r²SCAN+rVV10 predicts that Ba2Ru2HgAs2 (space group I4/mmm, tetragonal) has a cell volume per atom of 25.0 Å3/atom.

DFT-r2SCAN predicts that NbMoAs2S4 (space group R3m, rhombohedral) has a cell volume per atom of 21.3 Å3/atom.

DFT-r2SCAN gives BiZrF7 (space group P21, monoclinic) a cell volume per atom of 16.4 Å3/atom.

r²SCAN+rVV10 gives Ta2MoSn (space group Fm-3m) a cell volume per atom of 17.8 Å3/atom.

r²SCAN+rVV10 predicts that RhTeI (space group Pmmn, orthorhombic) has a cell volume per atom of 28.5 Å3/atom.

DFT-r2SCAN predicts that Pt3P2 (space group Ibam, orthorhombic) has a cell volume per atom of 15.5 Å3/atom.

DFT-r2SCAN predicts that SrTi6Rh4 (space group P4/nmm) has a cell volume per atom of 18.0 Å3/atom.

DFT-r2SCAN gives TbNi2BeB5 (space group Imm2, orthorhombic) a cell volume per atom of 9.4 Å3/atom.

DFT-r2SCAN gives BaNiP (space group Pnma, orthorhombic) a cell volume per atom of 22.9 Å3/atom.

r²SCAN+rVV10 gives Cd2ZnS3 (space group Cmc21, orthorhombic) a cell volume per atom of 23.0 Å3/atom.

DFT-r2SCAN gives TaVO5 (space group P4/nmm, tetragonal) a cell volume per atom of 13.2 Å3/atom. As measured, TaVO5 (Pnma) has a volume of 16.19 Å³/atom (diffraction).

DFT-PBE gives Ca2La3Al2Si8 (space group Immm, orthorhombic) a cell volume per atom of 22.7 Å3/atom.

DFT-r2SCAN predicts that LaPd2GeP (space group P4/mmm, tetragonal) has a cell volume per atom of 18.5 Å3/atom.

r²SCAN+rVV10 gives half-Heusler NbRuSb (space group F-43m, cubic) a cell volume per atom of 19.3 Å3/atom.

HSE06+D3 predicts that TiCl2 (space group R-3m) (no spin) has a cell volume per atom of 18.0 Å3/atom.

DFT-PBEsol gives ErFe2B2 (space group I4/mmm, tetragonal) a cell volume per atom of 11.5 Å3/atom. Experimentally, it has a volume of 11.60 Å³/atom (diffraction).

DFT-PBE predicts that LaYNi3 (space group R-3m, rhombohedral) has a cell volume per atom of 21.0 Å3/atom.

DFT-r2SCAN gives SrTiO3 (strontium titanium oxide) (space group R-3c, rhombohedral) a cell volume per atom of 11.9 Å3/atom. In experiments on SrTiO3 (Pm-3m), the volume is 11.91 Å³/atom (diffraction).

DFT-r2SCAN gives K2Pb2S3 (space group I213, cubic) a cell volume per atom of 32.1 Å3/atom.

DFT-r2SCAN predicts that PbHfO3 (lead hafnium oxide) (space group R3c, rhombohedral) has a cell volume per atom of 14.2 Å3/atom. Experiment gives PbHfO3 (Pbam) a volume of 14.10 Å³/atom (100 K, diffraction).

DFT-r2SCAN gives Cd3Zn (space group P63/mmc, hexagonal) a cell volume per atom of 20.3 Å3/atom.

r²SCAN+rVV10 gives Na2PbCl6 (sodium hexachloroplumbate(IV)) (space group P-31m, trigonal) a cell volume per atom of 25.5 Å3/atom.

r²SCAN+rVV10 predicts that Nb4WTe2S2 (space group C2/m, monoclinic) has a cell volume per atom of 18.7 Å3/atom.

DFT-PBEsol predicts that Ca2NdMg4Ge4 (space group Immm, orthorhombic) has a cell volume per atom of 21.9 Å3/atom.